Calculated properties

SG4 gives AsC2SnZr4 (space group P-6m2) a calculated electronic band gap of 0.00 eV. HISS gives thortveitite-type O7Si2Y2 (under biaxial strain of -2% in the (001) plane) a calculated electronic band gap of 7.69 eV. r2SCAN+SOC gives cesium yttrium tin chloride (CsYSnCl6) (space group P312) (under biaxial strain of -2.25% in the (0001) plane) a calculated electronic band gap of 4.15 eV. HSE gives magnesium copper zinc selenide (MgCuZn2Se4) (space group I-42m) a calculated electronic band gap of 0.00 eV. SCAN+rVV10 predicts that GeSi2 (space group P-3m1) (+3% biaxial strain in the (0001) plane) has a calculated electronic band gap of 0.59 eV. GGA-PBEsol gives ZnPbHg2SeTe3 (space group Pmm2) (on the lattice of ZnCdHg2SeTe3) a calculated electronic band gap of 0.00 eV. evGW@r2SCAN gives calcium molybdenum oxide (CaMoO4) (space group Cmcm) a calculated electronic band gap of 7.05 eV. Measurements on CaMoO4 (I41/a) find a band gap of 4.76 eV (single crystal, optical absorption edge). r2SCAN+SOC gives Nb3W2Mo (space group P2/m) (+1.5% uniaxial strain along [001]) a calculated electronic band gap of 0.00 eV. r²SCAN gives CdCu2S4Si (space group Pmn21) (at a pressure of 10 GPa) a calculated electronic band gap of 1.86 eV. In experiments on CdCu2S4Si (orthorhombic, Pmn21) at ambient pressure, the band gap is 2.45 eV. HSE gives NaLiScMnSe4 (space group P2/m) a calculated electronic band gap of 0.00 eV. HSE gives potassium sodium vanadium oxide (KNa2VO8) (space group I-42m) a calculated electronic band gap of 3.15 eV. r²SCAN predicts that the Hf-Zr-Zn compound HfZr2Zn3 (space group P4/mmm) has a calculated electronic band gap of 0.00 eV.